F4 Na3 O2 V1 (space group P1, No. 1) by HSE06 hybrid DFT => calculated minimum vertical gap between the valence and conduction bands 4.96 eV
Ba2 La1 O6 Sb1 (space group R-3, No. 148) by HSE06 hybrid DFT => ε(0) 24.0; vs measured: static permittivity = 15.8 (polycrystal, resonant modes of a filled microwave cavity)
CaMg2SbN (space group P4/mmm) by LAK => mean atomic volume 18.8 Å^3/atom
F5 Li2 Mo1 (space group C2/m, No. 12) by r2SCAN meta-GGA => net magnetization 0.00 μ_B/atom
Ge3 O14 Sn1 Y4 (space group R-3m, No. 166) by DD-r2SCANH with spin-orbit coupling => DD-r2SCANH minimum direct gap minus fundamental gap 0.08 eV
Ba1 Cu1 Sb1 Te3 (space group Pmn2₁, No. 31) by r2SCAN meta-GGA => formation energy per atom -0.77 eV per atom
Be6 Rh4 Sc1 (space group P-6m2, No. 187) by a learned potential, harmonic, on a structure that the potential relaxed and DFT didn't => wavenumber of the lowest-lying q = 0 optical phonon computed with an ML potential (negative for an unstable mode) -179 cm⁻¹, MLIP highest zone-center phonon frequency without the non-analytical correction 609 cm⁻¹, phonon ω_min over cell-doubling q (ML potential, < 0 if imaginary) -146 cm⁻¹, most negative phonon frequency (MLIP, 0 if no imaginary modes) -179 cm⁻¹, highest phonon wavenumber calculated with a machine-learning force field 609 cm⁻¹
H3 Hf1 Ti1 (space group Pma2, No. 28) by r2SCAN meta-GGA (remark: the magnetic order is undecided) => maximum local moment m_max 0.18 μB, saturation magnetization 0.00 T, magnitude of the spin polarisation of the Fermi-level density of states 0.0 %, energy advantage of parallel spin alignment over the best alternative arrangement -1 meV per magnetic atom
As1 In3 Se3 (space group Cmc2₁, No. 36) by r2SCAN+rVV10 => net magnetization 0.00 μ_B/atom
Ca1 H2 Rh1 (space group P4/mmm, No. 123) by r2SCAN meta-GGA => room-temperature resistivity 3.6 μΩ cm
Na2PbMgO4 (space group P2/m) by DFT (PBEsol) => mean atomic volume 12.1 Å^3/atom
Cs1 H3 Se10 Si4 (space group R3, No. 146) by r2SCAN+rVV10 => mean atomic volume 30.2 Å^3/atom
ScOs2Sb (space group Fm-3m) by r2SCAN+rVV10 => calculated density 14.14 g/cm^3, energy relative to the most stable decomposition products 346 meV per atom, E_coh per atom 6.27 eV per atom, electronic density of states at the Fermi level N(EF) 0.01 per eV per atom
Ba4 I3 Sb4 (space group I4/mmm, No. 139) by r2SCAN, from the optical spectrum => plasma frequency ωp of the free electrons 4.44 eV
Sr3Ca2SnS6 (space group P1), gap: HSE06, wavelength: 589, thickness: 500 by r2SCAN with independent particles and HSE06's gap, where absorption reaches 1 per μm (remark: by direct transitions alone, 0.27 eV above the indirect gap) => photon energy at α = 1 × 10⁴ cm⁻¹ 2.75 eV
PtPb2 (space group Pa-3) by DFT (PBE) => formation energy per atom -0.12 eV per atom